Q: What does GGA-PBEsol give for Ti2MoCoIr2Si3 (Amm2, #38)?
A: The density of states within about 0.2 eV of the Fermi energy is 0.735 states/eV per atom.

Task: estimate the rev-vdW-DF2 result for Bi4S3Te3 (Cm) (+3% biaxial strain in the (0001) plane) (remark: doubtful: it relaxed to a cell whose proportions differ from the given one's by over 8%).
Answer: electron band mass 0.42 mₑ

Task: estimate the HSE result for Mn2IrRh2PtAl2 (I-4, #82) (remark: doubtful: it includes the strain energy of another functional's geometry).
Answer: ΔE_f -0.99 eV per atom

Task: estimate the r²SCAN result for ScGeNO2 (I212121, #24) (using the ScHfNO2 cell parameters).
Answer: reciprocal of the direction-averaged inverse hole effective mass 1.302 mₑ

Q: What does r²SCAN give for GaBSi4As2 (I-4, #82)?
A: The volume is 18.7 Å³ per atom.

Q: What does r²SCAN give for Re2GaC (C2/m, #12)?
A: The volume is 12.6 Å³ per atom.

Q: What does r²SCAN give for RaVF6 (R-3m, #166)?
A: The largest local magnetic moment (spin contribution) is 0.960 μB.

Q: What does N12 give for Cs3KRb2O6 (Imm2, #44) (+2.4% (001) biaxial strain)?
A: The calculated band gap E_g is 1.94 eV.

Task: estimate the HSE result for Nb8Re (I4/mmm, #139).
Answer: density of states within about 0.2 eV of the Fermi energy 0.946 states/eV per atom

Q: What does PET-OMat-S (machine-learned potential) give for ThFe2Si2 (I4/mmm, #139) (ε_[100] = -3.6%, uniaxial)?
A: The lowest zone-center optical phonon frequency (negative if imaginary) is 130.1 cm^-1.

Q: What does AM05 give for Sn2BO3Br (P321, #150)?
A: The lowest zone-center optical phonon frequency (negative if imaginary) is 59.36 cm^-1.

Task: estimate the vdW-DF2 result for RuPtAl2 (P4/mmm, #123).
Answer: ΔE_f -0.88 eV per atom

Q: What does GGA-PBEsol give for ferruccite (NaBF4) (Cmcm, #63) (ε_[001] = +2.4%, uniaxial)?
A: The maximum first-shell bond length around sodium is 2.530 Å and the avg. transverse strain ε_T is -0.343 %.

Q: What does r²SCAN give for Cu2ZnSnS4 (I-42m, #121)?
A: The volume is 19.8 Å³ per atom.
As measured, Cu2ZnSnS4 (I-4) has a volume of 20.02 Å³/atom (293 K, diffraction).

Q: What does GGA-PBEsol give for ordered ZnTe0.25S0.25Se0.5 (Cm, #8) (ε_[010] = +2.4%, uniaxial)?
A: The E_strain is 2.696 meV per atom and the stress along the uniaxial loading direction (positive for tension) is 1.789 GPa.

Q: What does HSE give for NdPd2Sn2 (I4/mmm, #139) (remark: doubtful: the cell isn't fully relaxed)?
A: The net magnetization is 0.77 Bohr magnetons per atom.